Calculated properties

crystal	symmetry	system	functional	cell volume per atom [Å^3/atom]	lab value
Ta3VO10	Pm	at 8 GPa	MACE-MPA-0+D3(BJ) (machine-learned potential)	12	-
Cd₈Ag₄Eu	I4/mmm	-	PBE+U	22	-
Zn₂TlNaBr₆	Pmm2	at a pressure of 5 GPa	PET-OMat-S (machine-learned potential)	26	-
Sn	Fd-3m	at 8 GPa	PET-MAD-S 1.6 (machine-learned potential)	31	Sn (Fd-3m) at ambient pressure: volume 34.19 Å³/atom (diffraction)
Co3RuGeSi3	R3	-	MACE-MPA-0 (machine-learned potential)	12	-
HfWN2	P-6m2	+2% biaxial strain in the (10-10) plane	r2SCAN	11	-
A15 RhNb₃	-	+1.5% [110] uniaxial strain	PET-OMAD-S (machine-learned potential)	17	unstrained RhNb3 (Pm-3n): volume 16.73 Å³/atom (diffraction)
NbTaK₂O₆	R3m	-4.5% biaxial strain parallel to (112̄0)	LDA	12	-
Ir₂RuTiO₈	Cmm2	+1.6% [010] uniaxial strain	PBE	11	-
GaTlPAs	Pmm2	-	PBE	26	-
Sn₂CuAg₅	Pm	-	PET-MAD-S 1.6 (machine-learned potential)	18	-
ScZnAlC2	P-4m2	-	MACE-MPA-0 (machine-learned potential)	14	-
Pt₂Pd	P3̄m1	-	PBE	15	-
SnAuNi₂	P4₂/mmc	-	MACE-MPA-0 (machine-learned potential)	15	-
SnSiO₄	P2	at a pressure of 1.5 GPa	PBE	14	-
HfSi4C5	P3m1	-	GFN1-xTB (tight binding)	12	-
Ge₅C₃	Amm2	at a pressure of 15 GPa	LAK	13	-
ZrHf₃O₈	P4̄m2	-	PET-OMAD-S (machine-learned potential)	11	-
ZnHgTe₂	P3m1	-	PET-OMat-S+D3(BJ) (machine-learned potential)	32	-
Sc₂YN₃	P3̄m1	-	MACE-MPA-0+D3(BJ) (machine-learned potential)	12	-
GaInSSe	R3m	-	rev-vdW-DF2	26	-
SnGe₇Si₄	Cm	-2.25% biaxial strain parallel to (010)	PBE	23	-
ZrGeSi4N8	Pm	+1% uniaxial strain along [001]	PBE	12	-
NiSi (nickel monosilicide)	Pmmn	-1.5% [001] uniaxial strain	MS2	11	unstrained NiSi (Pnma): volume 12.09 Å³/atom (diffraction)
rock-salt SnP	Fm-3m	-	SCAN	21	-
CsGeCl₃ (cesium trichlorogermanate)	R3m	-	PBEsol	30	-
β-tridymite SiO2	P63/mmc	+2.4% uniaxial strain along [11-20]	r2SCAN	17	unstrained SiO2 (P63/mmc): volume 15.23 Å³/atom (diffraction)
Ti₃HfSe₅O₃	Pmm2	at a pressure of 9 GPa	PBEsol	17	-
Nb₂Ti₂ZrN₅	R3m	-	PET-MAD-S 1.6 (machine-learned potential)	11	-
AlSc₃Y₂N₆	P3m1	-	LDA	11	-
Fe4Pt	I4/mmm	-	PBE	13	-
BiSbSeTe2	P21/m	-	PBE+D3(BJ)	31	-